We ran PBE on trigonal Nb4BCS2 in P-3m1 and found that its DOS within ~0.2 eV of EF is 0.417 states/eV per atom.
When ScGaO3 in R32 (on the lattice of InGaO3) is calculated with GW (G0W0@PBE), the calculated E_gap is 4.66 eV.
We ran PBEsol on cubic RuCoAl2 in Fm-3m and found that its E_form is -0.64 eV atom⁻¹.
When trigonal ZrSi3O8 in P3m1 is calculated with HSE06@PBE, the calculated minimum vertical band gap is 6.168 eV.
When tetragonal Ga2Al2NSb3 in P-4m2 is calculated with MACE-MPA-0 (machine-learned potential) (remark: doubtful: it relaxed to a cell whose proportions differ from the given one's by over 8%; without LO-TO splitting), the top zone-centre optical mode is 368 1/cm.
We ran MS2 on tetragonal Ag2AlGaSe4 in I-4 and found that its direction-averaged hole mass mh (harmonic mean) is 0.368 m₀.
When hexagonal In2SeS in P-6m2 is calculated with PET-MAD-S 1.6+D3(BJ) (machine-learned potential), the lowest zone-center optical phonon frequency (negative if imaginary) is 20.15 1/cm.
When orthorhombic YCuNi4 in Cmmm is calculated with PBEsol, the cell volume per atom is 13.2 Å^3/atom.
Experimentally, unstrained GaP (F-43m) has a hole mass of 0.5 m_e (298 K). When GaP (+2% biaxial strain in the (110) plane) is calculated with PBEsol, the direction-averaged hole mass mh (harmonic mean) is 0.199 m₀, the strain energy Es is 8.707 meV per atom and the avg. in-plane stress (+ = tension) is 3.530 GPa.
When rutile MoO2 in P42/mnm is calculated with HSE06, the magnetic moment is 0.67 μB/atom.
We ran PBEsol on orthorhombic BC2O in Pmm2 (on the lattice of BC2N) and found that its average distance from each atom to its closest neighbor is 1.441 Å and its average of the 4 shortest interatomic distances from the O site is 1.665 Å.
We ran PBEsol on orthorhombic LuYZrTa in Pmm2 (-2.25% biaxial strain in the (001) plane) and found that its DOS within ~0.2 eV of EF is 1.095 states/eV per atom, its Fermi velocity averaged over the Fermi surface is 2.479 10⁵ m/s, its strain energy Es is 11.54 meV per atom and its avg. in-plane stress (+ = tension) is -3.199 GPa.
We ran PBEsol on monoclinic In5PAs4 in Cm and found that its cell volume per atom is 27.7 Å^3/atom.
When WNbS2Te2 in P-6m2 is calculated with r2SCAN, the DOS within ~0.2 eV of EF is 0.666 states/eV per atom.
When orthorhombic PtNiSi2 in Pmc21 is calculated with SCAN, the DOS within ~0.2 eV of EF is 0.240 states/eV per atom.
We ran Stillinger-Weber (force field) on Cd4HgSe5 in I-4m2 (+2% biaxial strain in the (100) plane) and found that its strain energy Es is 7.036 meV per atom and its avg. in-plane stress (+ = tension) is 1.994 GPa.
When monoclinic Ti6C5 in C2/m is calculated with PET-OMAD-S (machine-learned potential), the compression modulus is 191 GPa.
We ran PBEsol on hexagonal TaAl2 in P6/mmm and found that its DOS within ~0.2 eV of EF is 0.657 states/eV per atom and its Fermi velocity averaged over the Fermi surface is 3.985 10⁵ m/s.
We ran LDA on monoclinic TiFe5Co6 in P2/m (remark: doubtful) and found that its DOS within ~0.4 eV of EF is 1.071 states/eV per atom and its spin polarisation near the Fermi level is -49.08 %.
When monoclinic SnGe2Si3N8 in Pm (+2.4% biaxial strain in the (010) plane) is calculated with PBE, the strain energy Es is 15.88 meV per atom and the avg. in-plane stress (+ = tension) is 8.544 GPa.
When monoclinic KO3Cl in P21/m (+2.25% shear strain between [100] and [010]) is calculated with RPBE, the strain energy Es is 0.245 meV per atom and the τ is 0.168 GPa.
We ran PBEsol on monoclinic SnGeSiN4 in Pm (+1% uniaxial strain along [100]) and found that its strain energy Es is 0.461 meV per atom and its σ_uniaxial (tensile > 0) is 1.329 GPa.
When RuB2 in Pmmn is calculated with r2SCAN, the DOS within ~0.2 eV of EF is 0.193 states/eV per atom.
When trigonal Sb2GaP2As in P3m1 (on the lattice of In2GaP2As) is calculated with PBE+D3(BJ), the DOS within ~0.2 eV of EF is 0.485 states/eV per atom.
We ran PBE on GeSb2Te4 in R3m and found that its calculated minimum vertical band gap is 0.249 eV.
As measured, Sb (Pm-3m) at ambient pressure has a = 3.16 Å (diffraction). As measured, Sb (hexagonal, R-3m) at ambient pressure has a density of 6.69 g/cm³ (293 K). When cubic Sb in Pm-3m (at 2 GPa) is calculated with r2SCAN, the length of lattice vector a is 3.054 Å, the density ρ is 7.096 g cm⁻³, the average distance from each atom to its closest neighbor is 3.054 Å, the shortest Sb nearest-neighbour distance is 3.054 Å, the longest Sb–X distance (X = first-shell neighbor) is 3.054 Å and the volumetric change is -3.154 %.
We ran PET-OMat-S (machine-learned potential) on rhombohedral Sc2NiFeO6 in R3 and found that its lowest zone-center optical phonon frequency (negative if imaginary) is 187.7 1/cm.
When rhombohedral LuGa2AlS6 in R3 (+3% biaxial strain in the (0001) plane) is calculated with HSE06@PBE, the calculated E_gap is 1.83 eV.
We ran GW (G0W0@PBE) on tetragonal perovskite PbTiO3 (+1% biaxial strain in the (110) plane) and found that its calculated E_gap is 3.58 eV.
When monoclinic TaSbO5 in Pm is calculated with PBEsol0, the calculated E_gap is 3.35 eV.
When unstrained PbCl2 (Pnma) is measured, the volume is 25.91 Å³/atom (diffraction). We ran PBEsol on cotunnite (PbCl2) in Pnma (+0.8% uniaxial strain along [100]) and found that its cell volume per atom is 25.7 Å^3/atom.
We ran PBE on tetragonal Sr2TiRuO6 in P4/mmm (at 2 GPa) (remark: doubtful) and found that its DOS within ~0.2 eV of EF is 0.363 states/eV per atom, its spin polarisation near the Fermi level is 5.42 % and its maximum spin magnetic moment on a single atom is 0.100 Bohr magnetons.